cubic MnNi4Sc [#216] by r2SCAN+rVV10 → heat of formation -0.39 eV/atom
orthorhombic CuPb2S3 [#71] by SevenNet-l3i5 (machine-learned potential) → cell volume per atom 23.6 Å³/atom
monoclinic AsIn6P3Sb2 [#12] by PET-OMat-S (machine-learned potential) → bulk modulus 56 GPa
tetragonal Hf2Ir [#140] by DFT (PBEsol) → cell volume per atom 19.4 Å³/atom
tetragonal AlGaGe2Ta8 [#89], (001) biaxial strain, ε = -2.4% by PET-OMAD-S (machine-learned potential) → strain energy 19.59 meV atom⁻¹, mean in-plane stress (negative in compression) -8.049 GPa
trigonal Ag2Se2Sr [#164], lattice fixed to that of SrAg2S2 by r2SCAN meta-GGA → mean nearest-neighbour (NN) spacing 2.730 angstrom, average distance from the Se site to its 7 nearest neighbors 2.805 angstrom
2H-AgGaO2 by r2SCAN meta-GGA → maximum zone-centre vibrational frequency of the computational cell 696.9 cm⁻¹
Sb2SiO5 [Cmc21] by evGW0@r2SCAN → calculated energy band gap 4.21 eV
Cs2MoBr5 [P4/mmm] by DFT (PBEsol) (remark: not the ground state; without LO-TO splitting) → ω_max(Γ) 221 cm⁻¹
hexagonal Ni3Sn [#194] by r2SCAN meta-GGA → a 5.246 angstrom, c-axis lattice parameter 4.206 angstrom, mass per unit volume 9.767 g cm⁻³, mean nearest-neighbour (NN) spacing 2.539 angstrom [experiment: a = 5.295, c = 4.247 Å (diffraction)]
cubic IrMgMnZr [#216] by r2SCAN meta-GGA → mass per unit volume 8.821 g cm⁻³, mean nearest-neighbour (NN) spacing 2.809 angstrom, a 6.488 angstrom, average distance from the Mn site to its 8 nearest neighbors 2.809 angstrom
tetragonal SSe2TeZn4 [#121], -1% [001] uniaxial strain by DFT (PBEsol) (remark: doubtful) → ε(0) 10.5
Be2Cd2ZnHgS6 [Cm] by DFT-LDA → calculated lowest direct bandgap 1.134 eV
cubic Cu3Ga [#225] by r2SCAN meta-GGA (remark: doubtful; without LO-TO splitting) → ω_max(Γ) 218 cm⁻¹
tetragonal Al4CuIr [#97] by DFT (PBEsol) → resistivity ρ at 300 K 17.6 μΩ cm
V2NbMoSi4 [Pmm2] by TPSS → cell volume per atom 14.1 Å³/atom
monoclinic Ba2CaMoO6 [#12] by revTPSS → calculated energy band gap 2.34 eV
HfZrTi2S8 [P3m1], -2% uniaxial strain along [11-20] by r2SCAN+D3(BJ) → mean ε_trans 0.359 %
Ta2GaC MAX phase [P63/mmc] by OFR2 → calculated energy band gap 0.00 eV
tetragonal Al2CaTe4 [#125] by DFT (PBEsol) → hole eff. mass (directional harmonic avg.) 0.452 mₑ, modulus of rigidity (Hill average) 17.17 GPa, VRH-averaged elastic modulus E 43.40 GPa, elastic stiffness constant C11 41.67 GPa, elastic stiffness constant C12 24.98 GPa
Cs2ZnSnTe4 [I-42m] by HSE06 hybrid DFT → calculated energy band gap 1.70 eV
tetragonal BiBrSSr4Te [#119] by r2SCAN meta-GGA → cell volume per atom 34.8 Å³/atom
rhombohedral CCuV2 [#160] by r2SCAN meta-GGA → resistivity ρ at 300 K 62.5 μΩ cm
monoclinic Cd4SSe3 [#6] by r2SCAN meta-GGA (remark: without LO-TO splitting) → ω_max(Γ) 262 cm⁻¹
Hf2Nb5 [R-3m] by WC → density of states N(E) averaged over approximately E_F ± 0.2 eV 1.545 states/eV per atom
InSi2 [R-3m] by RPA@r2SCAN → heat of formation 0.28 eV/atom
monoclinic BaS3Zr [#12] by DFT (PBEsol) → cell volume per atom 24.7 Å³/atom
Be3HgTe4 [P-43m] by DFT (PBEsol) → extraordinary minus ordinary refractive index 0.000
tetradymite-type Hf2PTe2 by optB88-vdW → min. optical phonon freq. at Γ (imag. as negative) 57.77 cm⁻¹
orthorhombic Al2MgO4 [#63], +0.75% [100] uniaxial strain by HISS → calculated lowest direct bandgap 8.457 eV
Ca3SeC3 [P-6m2] by r2SCAN meta-GGA → m_e* 1.20 mₑ
Mg3BeSe4 [P-43m] by PET-OMAD-S (machine-learned potential) → direction-averaged lattice contribution to the thermal conductivity at room temperature 14.35 W/m-K, direction-averaged lattice contribution to the thermal conductivity at room temperature with every element isotopically pure 15.57 W/m-K